{"formula": "NiCu3", "sg": "R-3m", "xc": "GGA-PBE", "average DOS within approximately ±0.2 eV of the Fermi level [states/eV per atom]": 0.508, "mean Fermi speed [10⁵ m/s]": 5.546, "near-EF spin polarization [%]": -9.14, "maximum spin magnetic moment on a single atom [Bohr magnetons]": 0.187}
{"formula": "L10 NiFe", "sg": "P4/mmm", "case": "+2% biaxial strain in the (001) plane", "xc": "r²SCAN", "average DOS within approximately ±0.2 eV of the Fermi level [states/eV per atom]": 0.627, "mean Fermi speed [10⁵ m/s]": 4.781, "near-EF spin polarization [%]": -54.20, "maximum spin magnetic moment on a single atom [Bohr magnetons]": 2.904, "lab value": "unstrained Fe0.5Ni0.5 (alloy, Fm-3m): ordered moment 2.54 μB (single crystal, for Fe, 300 K, disordered, neutron scattering)"}
{"formula": "MoGeSi", "sg": "#107", "xc": "rVV10", "average DOS within approximately ±0.2 eV of the Fermi level [states/eV per atom]": 0.162, "mean Fermi speed [10⁵ m/s]": 4.119}
{"formula": "Al₃Cu", "sg": "#166", "case": "+1.5% equibiaxial strain in (112̄0)", "xc": "LDA", "average DOS within approximately ±0.2 eV of the Fermi level [states/eV per atom]": 0.356, "mean Fermi speed [10⁵ m/s]": 10.34}
{"formula": "CdAg₇", "sg": "#65", "case": "-1% equibiaxial strain in (010)", "xc": "GGA-PBEsol", "average DOS within approximately ±0.2 eV of the Fermi level [states/eV per atom]": 0.272, "half-trace of the in-plane stress tensor (compression negative) [GPa]": -1.303}
{"formula": "In2PBi", "sg": "R3m", "xc": "GGA-PBEsol", "average DOS within approximately ±0.2 eV of the Fermi level [states/eV per atom]": 0.156, "mean Fermi speed [10⁵ m/s]": 3.882}
{"formula": "TaPtSe4", "sg": "P2/m", "xc": "r2SCAN+rVV10", "average DOS within approximately ±0.2 eV of the Fermi level [states/eV per atom]": 0.556}
{"formula": "InB₂Sb₃", "sg": "#156", "xc": "LDA", "average DOS within approximately ±0.2 eV of the Fermi level [states/eV per atom]": 0.373}
{"formula": "Zr₅Te₂Se₂", "sg": "#12", "case": "+2% equibiaxial strain in (100)", "xc": "GGA-PBE", "average DOS within approximately ±0.2 eV of the Fermi level [states/eV per atom]": 0.619, "ΔE vs. the undeformed cell [meV/atom]": 6.063, "half-trace of the in-plane stress tensor (compression negative) [GPa]": 1.986}
{"formula": "AuIn2Sn2Sb", "sg": "R3m", "case": "+2.4% biaxial strain in the (0001) plane", "xc": "TPSS", "average DOS within approximately ±0.2 eV of the Fermi level [states/eV per atom]": 0.458}
{"formula": "RhCoPt2", "sg": "C2/m", "case": "+2% uniaxial strain along [001]", "xc": "r²SCAN", "average DOS within approximately ±0.2 eV of the Fermi level [states/eV per atom]": 0.922, "mean Fermi speed [10⁵ m/s]": 3.881, "near-EF spin polarization [%]": -35.82, "maximum spin magnetic moment on a single atom [Bohr magnetons]": 2.229}
{"formula": "AlAuBr₄", "sg": "#166", "xc": "LDA", "average DOS within approximately ±0.2 eV of the Fermi level [states/eV per atom]": 0.655}
{"formula": "NiCoRuSi₆", "sg": "#156", "xc": "optB88-vdW", "average DOS within approximately ±0.2 eV of the Fermi level [states/eV per atom]": 0.362}
{"formula": "PtCoFe₆", "sg": "#123", "case": "under uniaxial strain of -3% in the [110] direction, other dimensions fixed", "xc": "revPBE", "average DOS within approximately ±0.2 eV of the Fermi level [states/eV per atom]": 0.631, "near-EF spin polarization [%]": -43.73, "maximum spin magnetic moment on a single atom [Bohr magnetons]": 2.691}
{"formula": "Ge₃C", "sg": "#186", "case": "+1.5% equibiaxial strain in (0001)", "xc": "optB88-vdW", "average DOS within approximately ±0.2 eV of the Fermi level [states/eV per atom]": 0.149}
{"formula": "α-Fe", "xc": "LAK", "average DOS within approximately ±0.2 eV of the Fermi level [states/eV per atom]": 0.602, "mean Fermi speed [10⁵ m/s]": 5.183, "near-EF spin polarization [%]": -65.48, "maximum spin magnetic moment on a single atom [Bohr magnetons]": 2.693, "lab value": "ordered moment 2.175 μB (α, for Fe, 300 K, spin moment)"}
{"formula": "Fe₂CaP₂", "sg": "#139", "xc": "GGA-PBE", "average DOS within approximately ±0.2 eV of the Fermi level [states/eV per atom]": 0.428}
{"formula": "ordered MnS₀.₅Te₀.₅", "sg": "#11", "case": "uniaxial strain ∥ [001]: -2.4%", "xc": "GGA-PBE", "remark": "doubtful", "average DOS within approximately ±0.2 eV of the Fermi level [states/eV per atom]": 0.093}
{"formula": "CoMn₃Si₄", "sg": "#146", "case": "under uniaxial strain of -3% in the [0001] direction, other dimensions fixed", "xc": "vdW-DF-cx", "average DOS within approximately ±0.2 eV of the Fermi level [states/eV per atom]": 0.718, "near-EF spin polarization [%]": -0.69, "maximum spin magnetic moment on a single atom [Bohr magnetons]": 0.403}
{"formula": "sederholmite (NiSe)", "case": "-2% equibiaxial strain in (112̄0)", "xc": "LDA", "average DOS within approximately ±0.2 eV of the Fermi level [states/eV per atom]": 0.603, "ΔE vs. the undeformed cell [meV/atom]": 6.842, "half-trace of the in-plane stress tensor (compression negative) [GPa]": -3.772}
{"formula": "Ga₃PtY", "sg": "#119", "xc": "GGA-PBEsol", "average DOS within approximately ±0.2 eV of the Fermi level [states/eV per atom]": 0.425}
{"formula": "TaFeP₂I₂", "sg": "#187", "case": "-0.8% equibiaxial strain in (0001)", "xc": "PBE+D3(BJ)", "average DOS within approximately ±0.2 eV of the Fermi level [states/eV per atom]": 0.574, "near-EF spin polarization [%]": -28.76, "maximum spin magnetic moment on a single atom [Bohr magnetons]": 1.259, "half-trace of the in-plane stress tensor (compression negative) [GPa]": -1.358}
{"formula": "NbHfC₂", "sg": "#166", "xc": "GGA-PBE", "average DOS within approximately ±0.2 eV of the Fermi level [states/eV per atom]": 0.321, "mean Fermi speed [10⁵ m/s]": 6.315, "direction-averaged Drude plasma frequency [eV]": 5.637, "in-plane Drude plasma frequency [eV]": 5.521, "c-axis Drude plasma frequency [eV]": 5.863, "directionally averaged resistivity–mean free path product [10⁻¹⁶ Ω m²]": 10.70}
{"formula": "murashkoite (FeP)", "case": "+2% (001) biaxial strain, out-of-plane dimension fixed", "xc": "GGA-PBEsol", "remark": "not the ground state", "average DOS within approximately ±0.2 eV of the Fermi level [states/eV per atom]": 0.491, "near-EF spin polarization [%]": -47.89, "maximum spin magnetic moment on a single atom [Bohr magnetons]": 0.419, "ΔE vs. the undeformed cell [meV/atom]": 13.90, "half-trace of the in-plane stress tensor (compression negative) [GPa]": 9.610, "lab value": "unstrained FeP (MnP type, Pnma): ordered moment 0.41 μB (for Fe, double helix)"}
{"formula": "BiPtDy", "sg": "#216", "case": "+0.5% equibiaxial strain in (001)", "xc": "r²SCAN", "remark": "doubtful: the cells may be in different spin or electronic states, so their differences needn't come from the stated change", "average DOS within approximately ±0.2 eV of the Fermi level [states/eV per atom]": 0.878, "mean Fermi speed [10⁵ m/s]": 1.219, "near-EF spin polarization [%]": -79.52, "maximum spin magnetic moment on a single atom [Bohr magnetons]": 4.857}
{"formula": "HfCl₃", "sg": "#193", "xc": "revTPSS", "remark": "doubtful", "average DOS within approximately ±0.2 eV of the Fermi level [states/eV per atom]": 0.365}
{"formula": "CuNiFe₂", "sg": "#8", "xc": "LDA", "average DOS within approximately ±0.2 eV of the Fermi level [states/eV per atom]": 0.951, "mean Fermi speed [10⁵ m/s]": 2.663, "near-EF spin polarization [%]": -14.33, "maximum spin magnetic moment on a single atom [Bohr magnetons]": 2.158}
{"formula": "Ga₂TiSc", "sg": "#25", "xc": "GGA-PBE", "average DOS within approximately ±0.2 eV of the Fermi level [states/eV per atom]": 1.099, "mean Fermi speed [10⁵ m/s]": 2.374}
{"formula": "NbTe₂", "case": "nanosheet", "xc": "LDA", "average DOS within approximately ±0.2 eV of the Fermi level [states/eV per atom]": 0.717}
{"formula": "NaCl-type HfC", "xc": "PBE+SOC", "average DOS within approximately ±0.2 eV of the Fermi level [states/eV per atom]": 0.137, "Voigt–Reuss–Hill shear modulus [GPa]": 182.7, "isotropic Young's modulus in the Voigt–Reuss–Hill (VRH) scheme [GPa]": 435.2, "c11 [GPa]": 501.3, "c12 [GPa]": 101.9, "c44 [GPa]": 172.1, "lab value": "shear modulus 193 GPa (300 K), Young's modulus 400 GPa (293 K), C11 500 GPa, C12 114 GPa (B1 NaCl, 298 K), C44 180 GPa (B1 NaCl, 298 K)"}
{"formula": "FeZnLaO₄", "sg": "#160", "case": "using the LuZnFeO₄ cell parameters", "xc": "r²SCAN", "average DOS within approximately ±0.2 eV of the Fermi level [states/eV per atom]": 0.260, "near-EF spin polarization [%]": 39.29, "maximum spin magnetic moment on a single atom [Bohr magnetons]": 3.913}
{"formula": "MgCNi3", "sg": "Pm-3m", "xc": "GGA-PBEsol", "average DOS within approximately ±0.2 eV of the Fermi level [states/eV per atom]": 0.879}